Calculated properties

Within r²SCAN, lisitsynite (BKO6Si2) is found to have a cell volume per atom of 12.2 Å³/atom. In the lab, it shows a volume of 12.23 Å³/atom (diffraction).
orthorhombic C2GeRe4SiY2 (Amm2) was studied in PET-OMAD-S (machine-learned potential), where its cell volume per atom equals 15.5 Å³/atom.
trigonal Al2BGaN4 (P3m1) was studied in SevenNet-0 (machine-learned potential), where its cell volume per atom equals 9.8 Å³/atom.
Within SevenNet-0+D3(BJ) (machine-learned potential), alpha-quartz SiO2 (P3221) is found to have a cell volume per atom of 12.6 Å³/atom. Measurements on it find a volume of 12.54 Å³/atom (diffraction).
hexagonal AgRb5Te3 (P-62m) was studied in GGA-PBEsol, where its cell volume per atom equals 47.3 Å³/atom.
Within GGA-PBEsol, Y2InGaS6 (P-6m2) (at 1.5 GPa) is found to have a cell volume per atom of 22.8 Å³/atom.
Within DFT-LDA, rhombohedral GeSi (R-3m) is found to have a cell volume per atom of 21.0 Å³/atom.
Within GGA-PBEsol, cubic Ge4SnZr3 (P-43m) is found to have a cell volume per atom of 28.4 Å³/atom.
Within GGA-PBEsol, TaW (Cmmm) (-2.25% uniaxial strain along [001]) is found to have a cell volume per atom of 16.4 Å³/atom.
monoclinic GeSi8Sn3 (Cm) (-1% uniaxial strain parallel to [010]) was studied in GGA-PBEsol, where its cell volume per atom equals 23.3 Å³/atom.
tetragonal Bi2ClLuO4 (P4/mmm) was studied in PBE+U, where its cell volume per atom equals 17.0 Å³/atom. Experiment gives it a volume of 16.18 Å³/atom (diffraction).
orthorhombic HfNbO6Ti (Imm2) was studied in MACE-MPA-0 (machine-learned potential), where its cell volume per atom equals 10.4 Å³/atom.
trigonal Cu2GaO4Sc (P-3m1) was studied in AM05, where its cell volume per atom equals 11.8 Å³/atom.
Within GGA-PBEsol, anti-CdCl2-type cesium monoxide (under biaxial strain of -2.25% in the (0001) plane) is found to have a cell volume per atom of 33.1 Å³/atom. Measurements on unstrained Cs2O (R-3m) find a volume of 33.10 Å³/atom (diffraction).
hexagonal CrNbS4 (P-6m2) (under biaxial strain of -1.2% in the (0001) plane) was studied in rVV10 (remark: doubtful), where its cell volume per atom equals 18.0 Å³/atom.
rhombohedral C5Nb2Ta2W (R-3m) was studied in r²SCAN, where its cell volume per atom equals 11.1 Å³/atom.